Computed values

formula, symmetry, system, theory, remark, result, lab value
HfO4Si, No. 65, -, GGA-PBEsol, doubtful, b-axis lattice constant 6.502 angstrom, -
Ga2InN3, No. 42, -, rVV10, -, b-axis lattice constant 10.37 angstrom; cell parameter along the c axis 5.702 angstrom; ρ 5.502 g/cc; mean nearest-neighbour (NN) spacing 1.910 angstrom; average distance d_avg from In to the 3 nearest atoms 2.099 angstrom, -
Ba2Sn, Pnma, "Bi substituting for Sn, 1 in 8", GGA-PBEsol, -, b-axis lattice constant 5.691 angstrom; cell parameter along the c axis 10.52 angstrom; average nearest-neighbor distance at the 9-coordinate dopant site 3.717 angstrom; atomic volume change ΔΩ/Ω0 -0.970 %, -
InS, Pnnm, -, GGA-PBE, -, b-axis lattice constant 10.69 angstrom; cell parameter along the c axis 3.990 angstrom, "a = 4.443, b = 10.642, c = 3.94 Å (diffraction, on the paper's own axes)"